Computed values

DFT-PBEsol gives CuPt-ordered InSb0.5As0.5 ((0001)-plane biaxial strain: +2.4%) a lattice parameter a of 4.567 Å, a unit-cell edge length c of 21.56 Å, a volumetric mass density of 5.453 g/cm³, an avg. NN distance rNN of 2.709 Å, a shortest Sb–neighbor distance in the first coordination shell of 2.809 Å and a longest Sb bond length in the first coordination shell of 2.828 Å.
DFT-PBEsol predicts that InN6Sc5 (space group P2/m) ((001)-plane biaxial strain: +0.8%) has a lattice parameter a of 5.552 Å, a lattice parameter b of 3.211 Å, a unit-cell edge length c of 7.749 Å, a volumetric mass density of 5.092 g/cm³, an avg. NN distance rNN of 2.232 Å and a shortest N–neighbor distance in the first coordination shell of 2.199 Å.
PBE+D3(BJ) gives MoS2Se2W (space group R3m) a lattice parameter a of 3.218 Å, a unit-cell edge length c of 37.14 Å, a volumetric mass density of 7.505 g/cm³, an avg. NN distance rNN of 2.448 Å, a shortest Se–neighbor distance in the first coordination shell of 2.524 Å and a longest Se bond length in the first coordination shell of 2.531 Å.
DFT-PBE gives BaO6PbTi2 (space group P4/mmm) ((110)-plane biaxial strain: +2%) a lattice parameter a of 4.016 Å, a unit-cell edge length c of 8.145 Å, a volumetric mass density of 6.784 g/cm³, an avg. NN distance rNN of 2.170 Å, a shortest Ti–neighbor distance in the first coordination shell of 2.003 Å and a longest Ti bond length in the first coordination shell of 2.070 Å.
DFT-PBEsol predicts that 6R-calcium digermanide (space group R-3m) has a lattice parameter a of 3.991 Å, a unit-cell edge length c of 29.90 Å, a volumetric mass density of 4.478 g/cm³, an avg. NN distance rNN of 2.685 Å and a minimum distance from Ca to any other atom of 2.982 Å. When it is measured, a = 3.99, c = 30.645 Å (6-layer polytype, powder, X-ray diffraction).
DFT-PBE predicts that GeN4SiZn2 (space group P21) ((100)-plane biaxial strain: +1.5%) has a lattice parameter a of 5.350 Å, a lattice parameter b of 5.230 Å, a unit-cell edge length c of 6.502 Å, a volumetric mass density of 5.249 g/cm³, an avg. NN distance rNN of 1.866 Å and a shortest Ge–neighbor distance in the first coordination shell of 1.871 Å.
DFT-PBEsol predicts that Co3Cu3Sn2 (space group Pmm2) (under uniaxial strain of -1.5% in the [010] direction) has a lattice parameter a of 4.260 Å, a lattice parameter b of 5.255 Å, a unit-cell edge length c of 4.592 Å, a volumetric mass density of 9.772 g/cm³, an avg. NN distance rNN of 2.550 Å and a shortest Co–neighbor distance in the first coordination shell of 2.525 Å.
DFT (r2SCAN) predicts that Ga3O6Sc (space group R3) has a lattice parameter a of 5.071 Å, a unit-cell edge length c of 13.66 Å, a volumetric mass density of 5.735 g/cm³ and an avg. NN distance rNN of 1.941 Å.
DFT-PBEsol gives a sheet of MoReSSe3 (+2.4% uniaxial strain along the shortest lattice vector) a lattice parameter a of 6.472 Å, a lattice parameter b of 11.10 Å, an avg. NN distance rNN of 2.454 Å, a geometric thickness (center to center of the outermost atoms) of 3.554 Å, a shortest Se–neighbor distance in the first coordination shell of 2.484 Å and a longest Se bond length in the first coordination shell of 2.564 Å.
DFT-PBEsol predicts that AlAuO6Ti2 (space group Pmm2) (under an applied pressure of 5 GPa) has a lattice parameter a of 3.327 Å, a lattice parameter b of 8.679 Å, a unit-cell edge length c of 3.842 Å, a volumetric mass density of 6.222 g/cm³, an avg. NN distance rNN of 1.853 Å and a shortest Al–neighbor distance in the first coordination shell of 1.739 Å.
DFT-PBEsol predicts that Au5Sb (space group R32) has a lattice parameter a of 5.185 Å, a volumetric mass density of 16.89 g/cm³, a shortest Sb–neighbor distance in the first coordination shell of 2.923 Å and a longest Sb bond length in the first coordination shell of 2.994 Å.
DFT-PBEsol predicts that CdO3Zn2 (space group Cm) ((001)-plane biaxial strain: +3.6%) has a lattice parameter a of 17.98 Å, a lattice parameter b of 3.434 Å, a unit-cell edge length c of 5.688 Å, a volumetric mass density of 5.881 g/cm³, an avg. NN distance rNN of 2.018 Å and a shortest O–neighbor distance in the first coordination shell of 1.946 Å.